CaP₄(010) surface [P2₁/c, no. 14], 5.2 Å thin film / HISS (remark: doubtful: it includes the strain energy of another functional's geometry) / E_surf: 0.84 J/m2
Hf₅N₄ [I4/m, no. 87] / BEEF-vdW / mean density of states in a window of roughly ±0.2 eV centred on E_F: 0.436 states/eV per atom
vacancy-ordered double perovskite Cs2TeBr6 [Fm-3m], neutral Cs vacancy, 36-atom cell / r²SCAN / average outward relaxation of the first-neighbor shell around the defect: 0.041 angstrom / maximum host-atom displacement: 0.056 angstrom
Ac4SiGeI4 [P2/m] / rev-vdW-DF2 / V/N: 40.7 Å³/atom
Ti₃Mo₃Ge₂Si(101̄0) surface [P6̄2m, no. 189], 6.0 Å thin film / optPBE-vdW / calculated band gap: 0.00 eV
MgO [Fm3̄m, no. 225], point defect Pt_Mg, substitution level 1/27 / optB88-vdW (remark: doubtful) / calculated largest gap near E_F: 1.392 eV [experiment: undoped MgO (Fm-3m): band gap = 7.8 eV]
Ba₂PoMnO₆(110) surface [Fm3̄m, no. 225], 8.7 Å thin film / r²SCAN (remark: not the ground state) / E_surf: 1.23 J/m2
In4GaN5 [R3m], neutral N vacancy (site 1 of 5), 30-atom cell / LDA (remark: doubtful) / total spin magnetic moment of the cell: 0.000 μB / largest local spin magnetic moment μ_spin: 0.000 μB